DFT results

Measurements on BaSnO3 (Pm-3m) find a band gap of 3.1 eV (perovskite). perovskite BaSnO3 was studied in r²SCAN, where its computed Eg equals 1.57 eV.
GdFeAl4 (Pmma, no. 51) was studied in r²SCAN, where its computed Eg equals 0.00 eV.
SrAu3Ga4 (P4/mmm, no. 123) was studied in r²SCAN, where its computed Eg equals 0.00 eV.
Experiment gives ZnSiAs2 (I-42d) a band gap of 1.7 eV. chalcopyrite ZnSiAs2 (I-42d) was studied in HSE06, where its computed Eg equals 1.75 eV.
Within HSEsol, BiSbTe (P3m1, no. 156) is found to have a computed Eg of 0.00 eV.
LaAs5O9 (Cm) was studied in HSE06, where its computed Eg equals 2.78 eV.
In experiments on CaTe (Fm-3m), the optical gap is 4.1 eV. rock-salt CaTe (Fm-3m) was studied in HSE06, where its computed Eg equals 2.34 eV.
Tl2Ag2GeTe4 (Fmm2, no. 42) was studied in HSE06 with spin-orbit coupling, where its computed Eg equals 0.36 eV.
Measurements on SrS (Fm-3m) find a band gap of 4.1 eV. B1 SrS was studied in HSE06, where its computed Eg equals 3.44 eV.
P3N3Br3F3 (Cmc2_1, no. 36) was studied in HSE06, where its computed Eg equals 5.94 eV.
Within r²SCAN, Ti3C2 MXene (P6_3/mmc, no. 194) is found to have a computed Eg of 0.00 eV.
Fe4Ni15Zn (P4/mmm) was studied in r²SCAN, where its computed Eg equals 0.00 eV.
Within HSE06, LaAsSe3 (Pna2_1, no. 33) is found to have a computed Eg of 1.59 eV.
LiSrN (P42/mmc) was studied in HSE06, where its computed Eg equals 1.14 eV.
Ba3PbCl4F4 (P4mm) was studied in r²SCAN, where its computed Eg equals 5.50 eV.
Within r²SCAN+rVV10, VRe2O9 (Cmc21) is found to have a computed Eg of 1.58 eV.